| formula | space group | case | observed | method | remark | calculated VBM–CBM gap [eV] |
|---|---|---|---|---|---|---|
| double perovskite TaYBa2O6 | Fm-3m, No. 225 | - | band gap 4.6 eV (powder, diffuse reflectance) | PBE | - | 3.46 |
| cubic AlLaO3 | - | - | AlLaO3 (perovskite, R-3c): band gap 5.6 eV | HSE06@PBE | - | 5.17 |
| ordered In0.5Ga0.5S | - | free-standing 2D crystal | - | PBE0@PBE | - | 3.57 |
| rock-salt ZnO | - | - | ZnO (P63mc): band gap 3.24 eV (powder, diffuse reflectance) | PBE0@PBE | doubtful: the step to a band edge, which was taken from another method's bands, may not hold here | 3.14 |
| NbTiN2 | C2/m, No. 12 | ε_biax = -2% in the (001) plane | - | PBEsol | - | 0.00 |
| ordered Cd0.75Hg0.25Te | P-43m, No. 215 | - | Cd0.75Hg0.25Te (alloy, F-43m): optical gap 1.15 eV (film, electrodeposited as x = 0.72, annealed at 300 C with Hg loss, optical absorption) | HSE06@PBE | - | 1.16 |
| Mg3B5C | Amm2, No. 38 | ε_biax = +1.2% in the (010) plane | - | PBE | - | 0.00 |
| Mo2SSe3 | - | sheet, +1% uniaxial strain along a shortest lattice vector | - | HSE06 | - | 1.96 |
| MoSSe | - | free-standing 2D crystal | - | HSE06@PBE | - | 2.27 |
| Cu5FBr4 | I4/mmm, No. 139 | at 9 GPa | - | WC | - | 0.00 |
| LuNaO2 | I4_1/amd, No. 141 | - | - | HSE06@PBE | - | 5.88 |
| SiO2 | C2, No. 5 | [010] axis strained uniaxially by -3% | unstrained SiO2 (quartz, P3121): band gap 9.0 eV (approximate) | PBE0 | - | 8.32 |
| TaZr3C4 | Pm-3m, No. 221 | - | - | LDA | - | 0.00 |
| ZnGeN2 | P-6m2, No. 187 | fixed ZnSiN2 cell | unstrained ZnGeN2 (beta-NaFeO2-type orthorhombic, Pna21): band gap 3.4 eV (powder, UV-vis diffuse reflectance) | vdW-DF | - | 0.00 |
| CdI2-type SnSe2 | - | shear strain of +5.4% between the [1-100] and [0001] directions | unstrained SnSe2 (P-3m1): band gap 1.0 eV | rev-vdW-DF2 | - | 0.24 |
| ordered Na0.5Li0.5Cl0.5Br0.5 | R3m, No. 160 | - | - | HSE06@PBE | - | 5.59 |
| Na2Te | Fm-3m, No. 225 | [111] axis strained uniaxially by +0.8% | - | GW (G0W0 from PBE) | - | 3.33 |
| ZrTaSi4 | F222 | on the lattice of TiTaSi4 | - | LDA | - | 0.00 |
| GaAl2P3 | Cc | +3.6% biaxial strain in the (010) plane, other dimensions held | - | HSE06@PBE | - | 2.28 |
| ordered Hg0.25Zn0.75S | P3m1, No. 156 | ε_biax = +1.5% in the (0001) plane, all other strains zero | - | HSE06@PBE | - | 1.72 |
| m-ZrLi2O3 | - | - | smallest direct gap 5.5 eV (powder, UV-vis diffuse reflectance) | HSE06@PBE | - | 5.84 |
| SiGe | P3m1 | +1.5% biaxial strain in the (0001) plane, other dimensions held | Si0.5Ge0.5 (alloy, amorphous): optical gap 1.43 eV (film, hydrogenated a-Si,Ge:H, about 50 at.% Ge, magnetron sputtered, Tauc plot) | GW (G0W0 from PBEsol) | - | 0.81 |
| Sc2AlN3 | P-3m1 | on the lattice of Sc2GaN3 | - | GW (G0W0 from PBE) | - | 1.35 |
| AlAgMo3Nb3 | Pmm2, No. 25 | [010] axis strained by +2.4%, remaining dimensions unchanged | - | r2SCAN | - | 0.00 |